Simulation summary

The (010) surface of TiIrGe [Pnma] (7.9 Å film) was studied in r2SCAN (remark: doubtful: the gap is so narrow that the bands may be crossed or inverted), where its computed VBM–CBM gap equals 0.07 eV. In the lab, bulk TiIrGe (Pnma) shows a band gap of 0 eV (a metal, no gap).

The (100) surface plane of Pd-Au compound Pd5Au7 [C2/m] (19.3 Å film) was studied in rev-vdW-DF2, where its computed VBM–CBM gap equals 0.00 eV.

Ni4Co4Si3Ge [Pm] was studied in r2SCAN, where its computed VBM–CBM gap equals 0.00 eV.

the Ti-Ta-Ru compound Ti2TaRu3 [Cmmm] was studied in vdW-DF3-opt1, where its computed VBM–CBM gap equals 0.00 eV.

Within HSE06, Ni4AgPdSn8 [C2/m] is found to have a computed VBM–CBM gap of 0.00 eV.

Within PBEsol, ordered Cs0.5K0.5S [P-62m] is found to have a computed VBM–CBM gap of 1.54 eV.

The (11-20) surface plane of cesium zinc indium chloride (CsZnInCl6) [P312] (12.9 Å film) was studied in HSE06, where its computed VBM–CBM gap equals 4.93 eV.

The (100) surface plane of calcium tin selenide (CaSn4Se6) [Cmm2] (8.7 Å film) was studied in PBEsol, where its computed VBM–CBM gap equals 0.00 eV.

the Sc-V-Ga compound ScV2Ga4 [I4/mmm] was studied in HSE06, where its computed VBM–CBM gap equals 0.00 eV.

Within HISS, the AlBN2(010) surface [Pc] (5.6 Å film) is found to have a computed VBM–CBM gap of 4.41 eV.

Within HSE12s, the Cr-Rh-Zn compound Cr2Rh3Zn [P4/mmm] is found to have a computed VBM–CBM gap of 0.00 eV.

Within HSE06, SnTi4C2Se [P-6m2] is found to have a computed VBM–CBM gap of 0.00 eV.

Within HSE06+D3(BJ), ordered Al0.25Ga0.75Te0.25S0.5Se0.25 [Cm] is found to have a computed VBM–CBM gap of 1.76 eV.

The (10-10) surface plane of Y-Pt-Ni compound YPtNi [P-62m] (5.9 Å film) was studied in r2SCAN, where its computed VBM–CBM gap equals 0.00 eV.

full-Heusler TiMn2Ge [Fm-3m] was studied in PBEsol, where its computed VBM–CBM gap equals 0.00 eV.

Be2SeTe [I-42d] was studied in PBEsol, where its computed VBM–CBM gap equals 2.05 eV.

Within r2SCAN, Al2CoTeO8 [Cmmm] (remark: doubtful) is found to have a computed VBM–CBM gap of 0.55 eV.

Within HSE06, NaRaIrH6 [F-43m] is found to have a computed VBM–CBM gap of 4.53 eV.

Within HSE06, In3Al2NAs3Sb [Cm] is found to have a computed VBM–CBM gap of 0.00 eV.

Within HSE06, the (001) surface of Cs2PdH2 [Pnnm] (10.8 Å film) is found to have a computed VBM–CBM gap of 2.28 eV.

The (110) surface plane of Zr-Mo-Au compound Zr2MoAu [P4/mmm] (9.6 Å film) was studied in PBEsol, where its computed VBM–CBM gap equals 0.00 eV.

The (001) surface plane of calcium palladium arsenide (CaPdAs2) [Cmcm] (6.9 Å film) was studied in MS-B86bl, where its computed VBM–CBM gap equals 0.00 eV.

Within rev-vdW-DF2, a freestanding sheet of titanium tin selenide (TiSn2Se6) [C2/m] (1 layer) is found to have a computed VBM–CBM gap of 0.00 eV.

the Ta-W compound TaW [R3] was studied in r2SCAN, where its computed VBM–CBM gap equals 0.00 eV.